Crystal & Space group & Case & expt. & Functional & Volume per atom [Å3/atom] \\
\hline
rhombohedral Hg$_3$Zn$_2$SeTe$_4$ & R3m & - & - & optB88-vdW & 32 \\
orthorhombic CsNO$_2$ (caesium nitrite) & Imm2 & - & - & r2SCAN+D3(BJ) & 25 \\
monoclinic ZrSe$_3$ (zirconium triselenide) & P2$_1$/m & - & volume = 23.89 Å³/atom (diffraction) & r2SCAN+D3(BJ) & 24 \\
tetragonal ZrCoNiSi$_2$ & I$\bar{4}$m2 & uniaxially strained by -1% along [001] & - & HISS & 14 \\